According to vdW-DF3-opt2, Y3Ga5O12 (Ia-3d, #230) has an elastic stiffness constant C33 of 268 GPa, an elastic stiffness constant C44 of 87.5 GPa and an elastic stiffness constant C66 of 87.5 GPa. As measured, it has a C44 of 95.52 GPa (garnet, single crystal).
At the BEEF-vdW level, MgCu2-type ZrFe2 shows a formation energy of -0.27 eV per atom. Measurements on ZrFe2 (Fd-3m) find a formation enthalpy of -75 kJ/mol, or -0.26 eV/atom.
At the vdW-DF2 level, cubic Na2S shows a volume per atom of 23.8 Å3/atom. In the lab, it shows a volume of 23.39 Å³/atom (diffraction).
According to vdW-DF-cx, CsB3O5 (P212121, #19) has a formation energy of -2.49 eV per atom.
According to revPBE+D3, ZnSeO3 (Pbca, #61) has a volume per atom of 13.5 Å3/atom. Experiment gives it a volume of 13.40 Å³/atom (diffraction).
According to RPA, α-MnSO4 (based on the r²SCAN + U crystal structure) (remark: from α-Mn and O₂ molecules) has a formation energy of -1.75 eV per atom. In experiments on MnSO4 (Cmcm), the formation enthalpy is -1064 kJ/mol (298 K).
At the r2SCAN0 level, olivine Co2SiO4 shows a magnetic moment of 0.21 Bohr magnetons per atom.
According to r2SCAN0, YNiC2 (Amm2, #38) has a volume per atom of 12.0 Å3/atom.
At the LAK level, Cs2PdSe8 (I41/acd) shows a formation energy of -0.59 eV per atom.
According to r2SCAN+rVV10, cubic Cu3N has a cohesive energy per atom of 4.05 eV per atom.
According to MS2, Cs2AgInCl6 double perovskite has a volume per atom of 29.1 Å3/atom. In the lab, it shows a volume of 28.68 Å³/atom (213 K, diffraction).
At the RPBE level, CrBr3 (R-3, #148) (remark: it relaxed far from the starting structure) shows a formation energy of -0.82 eV per atom. When it is measured, the formation enthalpy is -427 kJ/mol, or -1.11 eV/atom (298 K).
According to RPBE, rock-salt BaS has a B_0 of 37 GPa. Experiment gives it a bulk modulus of 55.6 GPa.
According to BLYP, KInSe2 (C2/c, #15) has a volume per atom of 35.7 Å3/atom. Experimentally, it has a volume of 31.17 Å³/atom (diffraction).
At the AM05 level, Rb4Ge(P2S6)2 (C2/c) shows a computed E_g (direct) of 2.34 eV.
At the RPBE level, MgBr2 (P-3m1, #164) shows a volume per atom of 35.4 Å3/atom.